First-principles data

| Formula | Space group | System | experimental value | Method | Remark | Result |
|---|---|---|---|---|---|---|
| KAgH2F4 | I422 | - | - | r2SCAN | - | electron band mass 0.56 m_0 |
| Ag2HgSnS2Te2 | Fmm2 | - | - | PET-OMAD-S (machine-learned potential) | - | wavenumber of the lowest-lying optical phonon at the Brillouin zone centre (negative if imaginary) 20.54 cm-1 |
| BaC2 | C2/c | - | - | HSE06 | - | V/N 23 Å³/atom |
| SrGeSe2 | Cm | - | - | PET-OMAD-S (machine-learned potential) | - | wavenumber of the lowest-lying optical phonon at the Brillouin zone centre (negative if imaginary) -28.34 cm-1 |
| TiRu | Pnma | - | TiRu (Pm-3m): formation enthalpy = -154 kJ/mol (calorimetry) | HSE06 | - | formation enthalpy -0.6 eV atom⁻¹ |
| S | C2221 | - | S (orthorhombic S8, Fddd): highest zone-centre phonon = 470 cm⁻¹ (powder, Raman) | PET-MAD-S 1.6+D3(BJ) (machine-learned potential) | without LO-TO splitting | highest optical phonon frequency at Γ 543 cm-1 |
| AgAuCl4 | C2/c | -2% (001) biaxial strain | - | rVV10 | - | wavenumber of the lowest-lying optical phonon at the Brillouin zone centre (negative if imaginary) 28.75 cm-1 |
| BePbZn2S4 | I-42m | - | - | r2SCAN | - | V/N 21 Å³/atom |
| In2AsSb | Pmm2 | - | InAs0.50Sb0.50 (alloy, zinc blende, F-43m): band gap = 0.11 eV (film, 5 K, magneto-infrared transmission) | Hartree-Fock+SOC | - | calculated energy gap 5.0 eV |
| Mg2Cd3S3Te2 | R3m | -0.8% axial strain in the [11-20] direction | - | r2SCAN | - | wavenumber of the lowest-lying optical phonon at the Brillouin zone centre (negative if imaginary) 24.95 cm-1 |
| Ti4VIr3 | I4/mmm | - | - | BLYP | doubtful: it includes the strain energy of another functional's geometry | formation enthalpy -0.8 eV atom⁻¹ |
| MgGeP2O8 | C2/m | - | - | LDA | - | V/N 10 Å³/atom |
| TiCuIn | P63mc | on the lattice of HfCuIn | - | mBEEF | - | D(E) averaged from about 0.2 eV below to about 0.2 eV above E_F 0.419 states/eV per atom |
| CaTi2Pt2 | I4/mmm | in the unit cell of CaZr2Pt2 | - | LDA (VWN) | - | calculated energy gap 0.0 eV |
| Nb3Mo4 | R3m | - | - | MACE-MPA-0 (machine-learned potential) | - | V/N 17 Å³/atom |
| SrMgAl | P4/nmm | - | - | PET-OMAD-S (machine-learned potential) | - | wavenumber of the lowest-lying optical phonon at the Brillouin zone centre (negative if imaginary) 87.31 cm-1 |
| TiWAl | I4mm | - | - | HSE06 | - | formation enthalpy -0.1 eV atom⁻¹ |
| Y2Pt3PdZn2 | P3m1 | - | - | PBEsol | - | elastic stiffness c33 196.0 GPa; elastic stiffness c44 46.40 GPa; Hill-averaged Poisson ratio 0.342; longitudinal sound velocity v_l (polycrystalline) 4.146 km/s; transverse elastic wave velocity in the polycrystal 2.030 km/s; elastic-constant Debye temperature T_D 258.5 K |
| Ca2PdPtGa4Sn2 | Amm2 | - | - | r2SCAN | doubtful: the k-mesh, or the interpolation on it, may be too coarse | unit-cell edge length a 5.983 Å; unit-cell edge length b 6.004 Å |
| MgLi2SiTe4 | I-42m | +1% axial strain in the [100] direction | - | r2SCAN+SOC | - | V/N 30 Å³/atom |
| BSi2P | I-42d | on the lattice of BSi2As | - | r2SCAN | - | calculated minimum vertical band gap 0.673 eV |
| Ga3Al2N4P | Cm | -2% (010) biaxial strain | - | PBEsol | - | wavenumber of the lowest-lying optical phonon at the Brillouin zone centre (negative if imaginary) 98.32 cm-1 |
| SnCdSe2 | P63mc | - | - | HSE06 | - | calculated minimum vertical band gap 0.817 eV |
| NaLaTe2 | P-3m1 | - | - | AM05 | - | V/N 35 Å³/atom |